Computed values

Within GGA-PBEsol, GeSiP2O (Cc, No. 9) is found to have a volume of 18.6 Å3/atom.
Within GGA-PBE, Mo4Cr4CN7 (P3m1, No. 156) (remark: doubtful) is found to have a volume of 9.1 Å3/atom.
pyrite-type ZnSe2 (Pa-3, No. 205) was studied in GGA-PBEsol, where its volume equals 20.2 Å3/atom.
Within LDA, WMoS4 (P-6m2) (-2% biaxial strain in the (0001) plane) is found to have a volume of 16.3 Å3/atom.
Within MACE-MPA-0 (machine-learned potential), the strontium europium titanium oxide SrEuTi2O6 (I-42m, No. 121) is found to have a volume of 12.2 Å3/atom.
Within MACE-MPA-0 (machine-learned potential), GeTi2O6 (C222) is found to have a volume of 19.2 Å3/atom.
Within rev-vdW-DF2, SnSSe (P-3m1) is found to have a volume of 24.6 Å3/atom.
Within PBE+U, the potassium lanthanum manganese oxide KLaMnO4 (P4/nmm, No. 129) is found to have a volume of 14.0 Å3/atom.
Bi3Sb (Pm) (+2.25% uniaxial strain along [001]) was studied in GGA-PBEsol, where its volume equals 34.0 Å3/atom.
Within GGA-PBEsol, RuNiAl2 (P4/mmm) is found to have a volume of 12.6 Å3/atom.
PbCaZrSnO6 (F-43m, No. 216) was studied in GGA-PBE, where its volume equals 14.1 Å3/atom.
Within Stillinger-Weber (force field), Cd7S6Se (R3m, No. 160) ((0001) in-plane biaxial strain of -1%) is found to have a volume of 24.8 Å3/atom.
Sn5SSeTe3 (I4mm) (+2% biaxial strain in the (110) plane) was studied in CHGNet 0.3.0 (machine-learned potential), where its volume equals 31.5 Å3/atom.
Within PBE+D3, PbGeF8 (C2/m) is found to have a volume of 13.8 Å3/atom.
Within r2SCAN+D3(BJ), ordered Cs0.5Rb0.5F (P4/mmm, No. 123) is found to have a volume of 24.7 Å3/atom.
Within GGA-PBEsol, the lithium gallium germanide LiGaGe (P6_3mc, No. 186) ((0001) in-plane biaxial strain of -1%) is found to have a volume of 16.9 Å3/atom. In the lab, unstrained LiGaGe (P63mc) shows a volume of 17.07 Å³/atom (diffraction).
Si3As4 (I-43d, No. 220) was studied in GGA-PBEsol, where its volume equals 20.5 Å3/atom.
the barium strontium zirconium oxide BaSrZr2O6 (Pmm2, No. 25) (uniaxial [001] strain of +2.4%) was studied in LDA, where its volume equals 14.3 Å3/atom.
Within rev-vdW-DF2, the tin rhenium sulfide SnReS4 (P3m1, No. 156) (under 1 GPa) is found to have a volume of 20.0 Å3/atom.
Ag2TeO3 (Pma2, No. 28) was studied in r2SCAN+D3(BJ), where its volume equals 14.6 Å3/atom. In experiments on Ag2TeO3 (P21/c), the volume is 15.13 Å³/atom (diffraction).
Within GGA-PBE, Ni7Ga2Ge2 (P-6m2) is found to have a volume of 12.5 Å3/atom.
intermetallic HfCoGa5 (P4/mmm, No. 123) ((001) in-plane biaxial strain of +1%) was studied in optB88-vdW, where its volume equals 16.6 Å3/atom.
the cesium oxide Cs2O (R-3m, No. 166) was studied in revPBE+D3(BJ) (remark: doubtful: it relaxed to a cell whose proportions differ from the given one's by over 8%), where its volume equals 35.3 Å3/atom. When it is measured, the volume is 33.10 Å³/atom (diffraction).
Within MACE-MPA-0 (machine-learned potential), the nickel nitride Ni4N (P-43m, No. 215) is found to have a volume of 10.4 Å3/atom.